Simulation summary

rhombohedral Y8CP3Te4 (R-3m) | r²SCAN+rVV10 | volume 25 Å3/atom
Ti3IrO (I4/mcm) | r²SCAN | volume 13 Å3/atom
B2 MgO | r²SCAN | volume 9 Å3/atom; vs lab value: MgO (Fm-3m): volume 9.35 Å³/atom (300 K, diffraction)
tetragonal LaAs2 (I41/amd) | r²SCAN | volume 25 Å3/atom; vs lab value: LaAs2 (Cc): volume 24.90 Å³/atom (295 K, diffraction)
CuZn15 (P-6m2) | r²SCAN | volume 14 Å3/atom
tetragonal SrMnAs2 (P4/nmm) | r²SCAN | volume 23 Å3/atom
Ge2I3Br (C2/m) | r²SCAN+rVV10 | volume 34 Å3/atom
KHgMn2Cl8 (P-1) | r²SCAN+U+rVV10 | volume 26 Å3/atom
monoclinic Ag4SF4 (C2/m) | r²SCAN | volume 16 Å3/atom
monoclinic Hf2FeP (P21/m) | r²SCAN | volume 16 Å3/atom
monoclinic Zr20Ge13 (P2/m) | r²SCAN | volume 20 Å3/atom
La4Rh2Au (I-42d) | r²SCAN | volume 27 Å3/atom
tetragonal Y4Pd3Al16 (P4/mmm) | r²SCAN | volume 18 Å3/atom
trigonal Cs3Sr2SnBr9 (P-3m1) | r²SCAN+rVV10 | volume 41 Å3/atom
orthorhombic IBr (Cmcm) | r²SCAN+rVV10 | volume 36 Å3/atom
NaNdMo2O8 (I-4) | r²SCAN | volume 13 Å3/atom
monoclinic Ti2V4Ga3N3 (C2/c) | r²SCAN | volume 12 Å3/atom
triclinic PdS2Cl6 (P-1) | r²SCAN+rVV10 | volume 25 Å3/atom
orthorhombic Mn5Ni (Amm2) | r²SCAN | volume 13 Å3/atom
tetragonal SrAg8In4 (I4/mmm) | r²SCAN | volume 21 Å3/atom
monoclinic Sr2NiSi2 (C2/m) | r²SCAN | volume 23 Å3/atom
orthorhombic La3Sc2Zn3 (Immm) | r²SCAN | volume 26 Å3/atom
monoclinic ZrP2Se (Pm) | r²SCAN+rVV10 | volume 21 Å3/atom
orthorhombic Cs2CuMnSe4 (Fddd) | r²SCAN+rVV10 | volume 31 Å3/atom
Ra2U2O7 (Imma) | r²SCAN+U | volume 18 Å3/atom
C4H14Cl2NO8Sm (P21) | r²SCAN+rVV10 | volume 10 Å3/atom; vs lab value: volume 10.70 Å³/atom (293 K, diffraction)
triclinic C2H7O2N3 (P-1) | r²SCAN+rVV10 | volume 8 Å3/atom; vs lab value: volume 7.98 Å³/atom (293 K, diffraction)
monoclinic CoRh3Sb4 (Pm) | r²SCAN | volume 19 Å3/atom
tetragonal K2SnBr6 (P4/mnc) | r²SCAN+rVV10 | volume 32 Å3/atom
rhombohedral Ta2Ni3Si (R-3m) | r²SCAN | volume 13 Å3/atom
trigonal Ti3TaAl2 (P-3m1) | r²SCAN | volume 16 Å3/atom
Rb4U3SnO12 (Im-3m) | r²SCAN | volume 17 Å3/atom